compound & space group & experiment & functional & remark & result \\
\hline
AgHg4O4F & C2/c & - & r2SCAN+rVV10 & - & enthalpy of formation -0.46 eV/atom \\
rock-salt barium telluride & - & volume 42.62 Å³/atom (diffraction), bulk modulus 29.4 GPa & AFQMC on the volume (with the RPA's size correction and r2SCAN's curve) & - & AFQMC equilibrium volume 43.12 A^3/atom; B_0 (AFQMC) 33 GPa \\
Bi2Te3 (bismuth telluride) & Pnma, No. 62 & - & GGA-PBE & - & total magnetic moment per atom 0.00 μB per atom \\
Fe2UO6 (iron uranium oxide) & P21/c, No. 14 & - & a study of an altermagnet's splitting in HSE06 (with r2SCAN's k-mesh correction) & from a coarse k-mesh & mean altermagnetic spin-splitting energy calculated with the HSE06 hybrid functional 0.055 eV \\